DFT results

Task: estimate the PBEsol result for MnNi3Al2 in P4/mmm, tetragonal.
Answer: formation enthalpy -0.4 eV per atom

Q: What does r²SCAN give for Li5MnPt6 in Immm, orthorhombic (remark: not the ground state)?
A: The formation enthalpy is -0.6 eV per atom.

Q: What does LDA give for SiCN2 in Pmn21, orthorhombic (remark: doubtful: it includes the strain energy of another functional's geometry)?
A: The formation enthalpy is -0.3 eV per atom.

Task: estimate the r²SCAN result for Ca2OPo in P4/nmm, tetragonal.
Answer: formation enthalpy -2.4 eV per atom

Q: What does TM give for IrGa2 in C2/m (remark: doubtful: it includes the strain energy of another functional's geometry)?
A: The formation enthalpy is -0.4 eV per atom.

Task: estimate the HSE06 result for RaCaScBiO6 in F-43m.
Answer: formation enthalpy -2.4 eV per atom

Task: estimate the optB88-vdW result for Sr2IrPtGa4 in Amm2 (remark: doubtful: it includes the strain energy of another functional's geometry).
Answer: formation enthalpy -0.7 eV per atom

Experimentally, IrGe (Pnma) has a formation enthalpy of -66.2 kJ/mol, or -0.343 eV per atom (by direct synthesis calorimetry).
Q: What does r²SCAN give for IrGe in Pnma?
A: The formation enthalpy is -0.4 eV per atom.

Q: What does r²SCAN give for Zr2PtNiSi4 in Pm?
A: The formation enthalpy is -0.5 eV per atom.

Q: What does MACE-MPA-0 (machine-learned potential) give for W2TaSe6 in Cm (remark: doubtful: it includes the strain energy of another functional's geometry)?
A: The formation enthalpy is -0.6 eV per atom.

Q: What does r²SCAN give for Pb3SnS3Se in R3m, rhombohedral?
A: The formation enthalpy is -0.6 eV per atom.

As measured, SrPbO3 (Pnma) has a formation enthalpy of -949.4 kJ/mol (powder, 298.15 K, isoperibol solution calorimetry in 6M HCl).
Task: estimate the MS-B86bl result for strontium metaplumbate (SrPbO3) in R-3c, rhombohedral.
Answer: formation enthalpy -1.6 eV per atom

Task: estimate the rev-vdW-DF2 result for Nb2AgTe4 in P3m1, trigonal.
Answer: formation enthalpy -0.3 eV per atom

Q: What does rev-vdW-DF2 give for W3NbS2Se4Te2 in P3m1, trigonal?
A: The formation enthalpy is -0.6 eV per atom.

Q: What does MS1 give for C6H12N4O8Si in P-1 (remark: doubtful: it includes the strain energy of another functional's geometry)?
A: The formation enthalpy is -0.4 eV per atom.

Task: estimate the MACE-MPA-0 (machine-learned potential) result for Ag4In3 in I4mm, tetragonal (remark: doubtful: it relaxed to a cell whose proportions differ from the given one's by over 8%).
Answer: formation enthalpy 0.0 eV per atom